Q: What does PBE give for L10 GaMn (P4/mmm)?
A: The volume per atom is 13.5 Å3/atom.

Q: What does PBEsol give for Cu$_{5}$Ni (P4/mmm)?
A: The volume per atom is 11.1 Å3/atom.

Task: estimate the MACE-MPA-0 (machine-learned potential) result for Mg3Zn2HgO6 (C2).
Answer: volume per atom 13.1 Å3/atom

Task: estimate the PBE result for Ta$_{2}$YLaO$_{8}$ (Cm).
Answer: volume per atom 16.1 Å3/atom

Q: What does PBEsol give for Li2Sr2CTe (Pmn21)?
A: The volume per atom is 21.8 Å3/atom.

Q: What does PBE give for CeCu2Ge2 (I4/mmm)?
A: The volume per atom is 17.7 Å3/atom.

Task: estimate the PET-MAD-S 1.6+D3(BJ) (machine-learned potential) result for SiV$_{2}$MoO$_{10}$ (P$\bar{4}$).
Answer: volume per atom 12.1 Å3/atom

Task: estimate the PBE result for SnAs (I4/mmm).
Answer: volume per atom 24.5 Å3/atom

Q: What does PBEsol give for ordered GaSb$_{0.25}$P$_{0.75}$ (P$\bar{4}$3m)?
A: The volume per atom is 22.0 Å3/atom.

Task: estimate the PET-OMAD-S (machine-learned potential) result for Al$_{2}$Ti (I4$_{1}$/amd).
Answer: volume per atom 15.6 Å3/atom
In the lab, Al2Ti (Cmmm) shows a volume of 16.09 Å³/atom (diffraction).

Task: estimate the PBE result for L10 CuNi (P4/mmm).
Answer: volume per atom 11.3 Å3/atom

Q: What does MACE-MPA-0 (machine-learned potential) give for AlSb (F-43m)?
A: The volume per atom is 29.9 Å3/atom.
Experimentally, AlSb (F-43m) has a volume of 28.86 Å³/atom (diffraction).